First-principles data

formula	symmetry	case	method	remark	result	experiment
CaCu₂Si	No. 166	-	r²SCAN+SOC	-	density of states within about 0.2 eV of the Fermi energy 0.322 states/eV per atom; Fermi velocity averaged over the Fermi surface 7.096 10⁵ m/s	-
CaNi2Cd	R-3m	-	DFT-PBEsol	-	volume 19.1 Å3/atom	-
LiTa2NbO8	C2	-	DFT-r2SCAN	-	average electron effective mass 1.43 m0	-
CsCuS	No. 63	-	AM05	doubtful	hole effective mass (harmonic mean over directions) 1.160 m0	-
PdSiTi	No. 186	-	PET-OMat-S (machine-learned potential)	-	ΔEf -0.72 eV per atom	-
SrSnO3	Imma	+6.75% shear strain between [001] and [100]	PET-OMAD-S+D3(BJ) (machine-learned potential)	-	ΔE vs. the undeformed cell 10.39 meV per atom; shear stress 3.936 GPa	-
Br₄CsFr₃I₄	No. 38	-	DSH	-	calculated band gap 3.47 eV	-
MgO	Fm-3m	+3.6% biaxial strain in the (110) plane	DFT-PBEsol	-	ΔE vs. the undeformed cell 25.44 meV per atom; mean in-plane stress σ∥ (positive = tensile) 12.01 GPa	-
Pt₂Y₂Zn	No. 71	-	DFT-r2SCAN	-	electron-phonon coupling strength λ 0.410; mean free path le of conduction electrons at room temperature 5.856 nm	-
CuHfPd₂	No. 123	-	LDA (VWN)	-	density of states within about 0.2 eV of the Fermi energy 0.920 states/eV per atom; Fermi velocity averaged over the Fermi surface 2.599 10⁵ m/s	-
AgMgSr₂	No. 123	-	SG4	-	density of states within about 0.2 eV of the Fermi energy 0.882 states/eV per atom	-
ordered Ru₃Zn₂Si₀.₅Ge₀.₅	No. 12	-	DFT-PBEsol	-	vL (polycrystal) 5.672 km/s; vt (polycrystal) 2.838 km/s; Debye temperature ΘD from the average sound velocity 402.0 K	-
MoN₂	No. 194	uniaxial strain ε = +2.4% along [112̄0]	DD-RSH-CAM	-	calculated direct band gap 1.348 eV	-
NbTiV₄	No. 216	-	vdW-DF3-opt2	-	density of states within about 0.2 eV of the Fermi energy 1.817 states/eV per atom	-
GeSi₂	No. 156	uniaxial strain ε = +1.2% along [0001]	DFT-PBEsol	-	volume 21.0 Å3/atom	-
ordered RbKSe₀.₂₅S₀.₇₅	No. 6	-	DFT-r2SCAN	-	average electron effective mass 0.31 m0	-
GeSe2O6	P21/c	-1% biaxial strain in the (100) plane	DFT-PBEsol	-	ΔE vs. the undeformed cell 0.611 meV per atom; mean in-plane stress σ∥ (positive = tensile) -0.702 GPa	-
HfSiTa	No. 46	in the unit cell of HfZrSi	PET-OMat-S (machine-learned potential)	-	lowest q = 0 optical phonon frequency ν_opt (minus sign if imaginary) 83.70 cm-1	-
O₆Sr₂TeZn	No. 12	-	SG4	-	ε∞ (isotropic average) 4.344; directionally averaged long-wavelength refractive index 2.084	-
wurtzite AsB	-	biaxially strained by -0.5% in the (101̄0) plane	DFT-r2SCAN	-	lowest q = 0 optical phonon frequency ν_opt (minus sign if imaginary) 138.2 cm-1; isotropic average of the lattice thermal conductivity tensor at room temperature 1076 W/mK; lattice thermal conductivity perpendicular to the c axis at room temperature 1160 W/mK; κph ∥ c at room temperature 908.9 W/mK; isotopically pure lattice thermal conductivity κ_pure at room temperature, averaged over x, y and z 1241 W/mK	unstrained AsB (F-43m): thermal conductivity 1160 W/(m K) (295 K, time-domain thermoreflectance); unstrained AsB (zincblende, F-43m): thermal conductivity 1260 W/(m K) (single crystal, 298 K, isotopically pure 10B, highest of many spots, time-domain thermoreflectance), thermal conductivity 1180 W/(m K) (single crystal, 298 K, isotopically pure 11B, highest of many spots, time-domain thermoreflectance)
ordered Y₂NBr₁.₅Cl₁.₅	No. 8	-	r²SCAN+D3(BJ)-ATM	-	average electron effective mass 1.30 m0	-
CrMoPt8	P4/m	-	AM05	-	net spin moment 0.14 Bohr magnetons per atom	-
HfWZr2C4	Pmmm	-	DFT-HSE06	-	calculated band gap 0.00 eV	-
CMo₃NTa	No. 44	-	DFT-HSE06	-	density of states within about 0.2 eV of the Fermi energy 0.292 states/eV per atom	-
tetragonal SrTiO3	I4/mcm	+2.4% shear strain between [110] and [001]	PET-MAD-S 1.6 (machine-learned potential)	-	lowest q = 0 optical phonon frequency ν_opt (minus sign if imaginary) -93.22 cm-1	-
C₂NNbTi₂	No. 38	-	DFT-HSE06	-	calculated band gap 0.00 eV	-
InSc₂Zr	No. 123	-	DFT-PBEsol	-	elastic stiffness constant C13 66.81 GPa; elastic stiffness constant C33 96.34 GPa; elastic stiffness constant C44 75.26 GPa; free-carrier plasma energy averaged over all directions 3.676 eV; ab-plane unscreened plasma frequency 4.155 eV; intraband plasma energy for polarisation parallel to the c axis 2.450 eV	-
GeSc₂Te₄	No. 166	biaxially strained by +1% in the (0001) plane	DFT-HSE06	-	calculated band gap 1.30 eV	-
CuMoV₂	No. 129	-	MACE-MPA-0 (machine-learned potential)	-	G_Hill 52.81 GPa; VRH Young's modulus 145.6 GPa; elastic stiffness constant C11 306.4 GPa; elastic stiffness constant C12 156.2 GPa; elastic stiffness constant C13 142.0 GPa; elastic stiffness constant C33 309.8 GPa	-
GaBNP	P3m1	-	GW (G0W0@PBE)	-	calculated band gap 1.52 eV	-
Al₂N₄SnZn	No. 6	-	MS1	-	average electron effective mass 0.17 m0	-
ordered In₀.₅Ga₂.₅BN₄	No. 160	-	DFT-r2SCAN	-	average electron effective mass 0.28 m0	-